Computed values

Q: What does DFT (PBE) give for Mg3ScGaO6 (R3m) (+0.75% [1-100]/[0001] shear strain)?
A: The electron effective mass m* is 0.48 m0.

Task: estimate the DFT (PBEsol) result for InBN2 (P-4m2).
Answer: V/N 9.9 A^3/atom

Task: estimate the PBE+D3(BJ) result for Cd2AsCl (P3m1).
Answer: V/N 29.5 A^3/atom

Q: What does r²SCANh give for GaAl5P3As3 (P3m1)?
A: The calculated lowest direct bandgap is 2.516 eV.

Task: estimate the optB86b-vdW result for palladium(II) selenide (P4_2/m).
Answer: calculated bandgap energy 0.00 eV
When it is measured, the band gap is 0.2 eV (B34, polycrystal, thermal gap, n-type).

Task: estimate the DFT (PBE) result for TmCo12B6 (R-3m).
Answer: a-axis length 9.365 Å and lattice parameter c 7.380 Å
Measurements on it find a = 9.435, c = 7.417 Å (SrNi12B6 type, 298 K).

Q: What does DFT (PBEsol) give for manganese selenide (Fm-3m) (at 3 gigapascals)?
A: The bulk modulus B0 is 67 GPa.

Q: What does DFT (PBE) give for Al2PAs (R-3m) (-1% equibiaxial strain in (0001))?
A: The V/N is 17.2 A^3/atom.

Task: estimate the DFT (PBE) result for TaSbO5 (Cmcm).
Answer: V/N 18.8 A^3/atom

Q: What does DFT (PBE) give for LaAu3SiAl (P2/m)?
A: The V/N is 19.9 A^3/atom.

Q: What does DFT (PBE) give for GeSi5N8 (Pm) (-0.75% equibiaxial strain in (001))?
A: The a-axis length is 7.657 Å, the lattice parameter b is 2.933 Å, the lattice parameter c is 7.759 Å, the volumetric mass density is 3.558 g/cm3, the average nearest-neighbor distance is 1.745 Å and the d_min(Si–first shell) is 1.724 Å.

Task: estimate the hybrid DFT (HSE06) result for a 2D sheet of aluminum nitride (isotropic in-plane strain of +0.8%).
Answer: electron affinity χ 2.19 eV

Q: What does DFT-LDA give for WMo3C4 (P63/mmc) (+1.2% biaxial strain in the (0001) plane)?
A: The near-Fermi-level density of states (DOS, window half-width ≈ 0.4 eV) is 0.348 states/eV per atom, the elastic strain energy is 6.505 meV/atom and the avg. in-plane stress (+ = tension) is 8.261 GPa.

Q: What does PW91 give for Sc2Fe3Ga (P6_3/mmc) (remark: doubtful: it includes the strain energy of another functional's geometry)?
A: The enthalpy of formation is -0.34 eV/atom.

Task: estimate the SevenNet-0 (machine-learned potential) result for CuScF4 (R-3m).
Answer: V/N 12.5 A^3/atom

Q: What does DFT (r2SCAN) give for matlockite (PbFCl) (-3% equibiaxial strain in (100))?
A: The minimum optical phonon frequency ω_min at the Γ point (imaginary modes negative) is 43.41 cm^-1, the relative permittivity εr (electronic contribution, averaged over directions) is 4.366 and the directionally averaged long-wavelength refractive index is 2.090.
In experiments on unstrained PbFCl (matlockite, P4/nmm), the refractive index is 2.1 (at 589 nm).

Task: estimate the DFT (r2SCAN) result for Cu2ScGaO4 (P-3m1).
Answer: enthalpy of formation -2.02 eV/atom

Q: What does DFT (PBE) give for CoCuSbP (P3m1) (-1% equibiaxial strain in (11-20))?
A: The near-Fermi-level density of states (DOS, window half-width ≈ 0.2 eV) is 0.532 states/eV per atom, the average band velocity magnitude at EF is 4.982 10⁵ m/s, the elastic strain energy is 1.468 meV/atom and the avg. in-plane stress (+ = tension) is -1.441 GPa.

Q: What does Tersoff (force field) give for α-beryllium oxide (uniaxial [0001] strain of -3%)?
A: The V/N is 7.2 A^3/atom.
Measurements on unstrained BeO (P63mc) find a volume of 6.90 Å³/atom (diffraction).

Task: estimate the DFT-LDA result for Ti2NbN3 (Pmmm) (remark: doubtful: it includes the strain energy of another functional's geometry).
Answer: enthalpy of formation -1.92 eV/atom

Task: estimate the SevenNet-l3i5 (machine-learned potential) result for OsCoSb4 (P2/m) (+2% equibiaxial strain in (001)).
Answer: V/N 21.6 A^3/atom

Task: estimate the DFT (PBE) result for Ti3B2Si (P6_3/mmc) (at the lattice parameters of Ti3C2Si).
Answer: average nearest-neighbor distance 2.239 Å and mean distance between the boron site and the 6 closest atoms 2.181 Å

Task: estimate the DFT (PBEsol) result for rutile SnO2 (P42/mnm) (+2.4% biaxial strain in the (110) plane).
Answer: V/N 12.6 A^3/atom
When unstrained SnO2 (P42/mnm) is measured, the volume is 11.92 Å³/atom (diffraction).

Q: What does DFT (PBEsol) give for BaZn2PAs (P3m1)?
A: The minimum optical phonon frequency ω_min at the Γ point (imaginary modes negative) is 67.70 cm^-1.